Computed values

DFT (r2SCAN) gives Nb3F7 (P-6) a theoretical electronic band gap of 0.3 eV.

r²SCAN+rVV10 predicts that TlBiO2 (P21/m, monoclinic) has a theoretical electronic band gap of 1.5 eV.

Experiment gives Cd3PCl3 (phase not stated) an optical gap of 2.7 eV (UV-visible absorption). hybrid DFT (HSE06) predicts that Cd3PCl3 (Pm-3m) has a theoretical electronic band gap of 0.6 eV.

r²SCAN+rVV10 predicts that Ba3Sc2O5Cl2 (I4/mmm) has a theoretical electronic band gap of 4.2 eV.

DFT-PBE gives half-Heusler MgCuBi (F-43m) a theoretical electronic band gap of 0.0 eV.

hybrid DFT (HSE06) predicts that sodium hexachlorohafnate (C2/m, monoclinic) has a theoretical electronic band gap of 1.6 eV.

hybrid DFT (HSE06) gives AcSBr (R-3m, rhombohedral) a theoretical electronic band gap of 4.2 eV.

DFT (r2SCAN) predicts that ZrGa2 (P4/mmm, tetragonal) has a theoretical electronic band gap of 0.0 eV.

DD-RSH-CAM with spin-orbit coupling predicts that Cs3Pb2F11 (I4/mmm) has a theoretical electronic band gap of 9.2 eV.

DFT (r2SCAN) predicts that NaSi (C2/c) has a theoretical electronic band gap of 1.5 eV.

DFT-PBE predicts that Zr6Au2O (I4/mmm) has a theoretical electronic band gap of 0.0 eV.

DFT-PBE gives CuAl2-type titanium dinitride a theoretical electronic band gap of 0.0 eV.

In the lab, CdTe (F-43m) shows a band gap of 1.45 eV (bulk). GW (G₀W₀@r²SCAN) predicts that zinc-blende cadmium telluride (F-43m, cubic) (start: r²SCAN) has a theoretical electronic band gap of 1.8 eV.

Experimentally, BaCu2S2 (α, Pnma) has a band gap of 2.3 eV. DFT (r2SCAN) gives BaCu2S2 (C2/m, monoclinic) a theoretical electronic band gap of 1.1 eV.

DFT (r2SCAN) gives Pb3Ta2Nb2O13 (Cm, monoclinic) a theoretical electronic band gap of 3.5 eV.

hybrid DFT (HSE06) predicts that Rb2ZrBr6 (Fm-3m) has a theoretical electronic band gap of 3.8 eV.

DD-r²SCANH predicts that rhombohedral lithium titanium phosphate has a theoretical electronic band gap of 5.7 eV.

DFT (r2SCAN) gives L21 ScPt2In a theoretical electronic band gap of 0.0 eV.

As measured, BaBi2O6 (P-31m) has an optical gap of 1.93 eV (diffuse reflectance). hybrid DFT (HSE06) predicts that BaBi2O6 (P-31m) has a theoretical electronic band gap of 2.6 eV.

r²SCAN+rVV10 gives Zr3Pb2C2 (R-3m, rhombohedral) a theoretical electronic band gap of 0.0 eV.

hybrid DFT (HSE06) predicts that LaBiCl6 (P-6) has a theoretical electronic band gap of 4.3 eV.

r²SCAN+rVV10 predicts that NiSe2 (Pnnm) has a theoretical electronic band gap of 0.0 eV.

hybrid DFT (HSE06) predicts that lead bromide iodide (Pnma, orthorhombic) has a theoretical electronic band gap of 3.3 eV.

When In2Ge2O7 (C2/m) is measured, the band gap is 4.43 eV. hybrid DFT (HSE06) gives In2Ge2O7 (Fd-3m) a theoretical electronic band gap of 3.1 eV.

Experiment gives B6As (R-3m) a band gap of 3.47 eV (0 K, photoluminescence at 8-294 K). HSE06+D3 predicts that boron subarsenide (R-3m, rhombohedral) has a theoretical electronic band gap of 3.5 eV.

hybrid DFT (HSE06) predicts that K4NaAlO4 (Pban, orthorhombic) has a theoretical electronic band gap of 3.9 eV.

hybrid DFT (HSE06) gives brannerite-type cadmium metavanadate a theoretical electronic band gap of 3.6 eV.

DFT-PBE predicts that Pa3As (Pm-3m, cubic) has a theoretical electronic band gap of 0.0 eV.

G0W0 with spin-orbit coupling gives Bi2Si6O15 (P63/m, hexagonal) a theoretical electronic band gap of 6.9 eV.

Experiment gives In(OH)3 (cubic, Im-3) a band gap of 4.99 eV (powder, UV-vis diffuse reflectance). DD-r²SCANH with spin-orbit coupling predicts that indium hydroxide (R-3, rhombohedral) has a theoretical electronic band gap of 6.5 eV.

hybrid DFT (HSE06) gives LaAgTe2 (P-421m, tetragonal) a theoretical electronic band gap of 1.6 eV.

hybrid DFT (HSE06) predicts that Y3AlO6 (Cmc21, orthorhombic) has a theoretical electronic band gap of 6.1 eV.